First-principles data

Q: What does GGA-PBEsol give for the (10-10) surface of LiYCu2P2 [P-3m1] (13.6 Å film)?
A: The specific surface energy is 1.72 J m⁻².

Task: estimate the GAM result for the (001) surface of Si4TiV [C2/m] (7.1 Å film).
Answer: calculated energy band gap 0.00 eV

Task: estimate the DD-r2SCANH result for the Sr_Ta defect (site 1 of 2) in bismuth tantalate (BiTaO4) [P-1] (1 in 4).
Answer: calculated largest energy gap near the Fermi level 1.756 eV, calculated highest occupied to lowest unoccupied eigenvalue gap 1.556 eV, total spin magnetic moment of the cell 1 μ_B and maximum atom-resolved spin moment 0.246 μ_B
Experimentally, undoped BiTaO4 (P-1) has a band gap of 3.06 eV (powder, UV-vis diffuse reflectance).

Q: What does PBEsol+DMFT give for molybdenum diphosphide (MoP2) [Cmc21]?
A: The maximum PM-phase persistent d-shell moment is 0.093 μ_B and the largest instantaneous d-shell magnetic moment is 1.705 μ_B.

Q: What does MACE-MPA-0 (machine-learned potential) give for the neutral Vac_Sr defect in GeNi2Sr [P63/mmc] (32-atom cell, from the pure elements)?
A: The formation enthalpy is 2.63 eV.

Task: estimate the SCAN result for Zr substituting for Nb in Ti2NbB4 [Immm] (1 in 5) (remark: doubtful: it includes the strain energy of another functional's geometry).
Answer: substitutional energy -0.27 eV

Q: What does HSE06 hybrid DFT give for the neutral W_Co defect in CoRh2W [Ama2] (32-atom cell) (remark: doubtful)?
A: The total spin magnetic moment of the cell is 10.78 μ_B.

Q: What does r2SCAN meta-GGA give for the neutral Zn_Cu defect (14-fold site) in Al2Cu3Zn [Imma] (24-atom cell, from the pure elements)?
A: The formation enthalpy is 0.93 eV.

Task: estimate the SevenNet-l3i5 (machine-learned potential) result for the B_C defect (next to 4 Hf and 2 Zr) in C5Hf2Zr3 [C2/m] (1 in 15).
Answer: substitutional energy 0.80 eV

Task: estimate the HSE06 hybrid DFT result for a neutral Se-on-Pt antisite (site 4 of 4) in Pt4SSe5Te2 [P1] (24-atom cell, from the pure elements) (remark: doubtful: it includes the strain energy of another functional's geometry).
Answer: formation enthalpy 2.55 eV

Task: estimate the HSE06 hybrid DFT result for a sheet of CrOCl [Pmmn] (2 layers).
Answer: maximum atom-resolved spin moment 2.939 μ_B

Task: estimate the HSE06 hybrid DFT result for the (100) surface of Hf8Sn [I4/mmm] (18.9 Å film).
Answer: WF 3.52 eV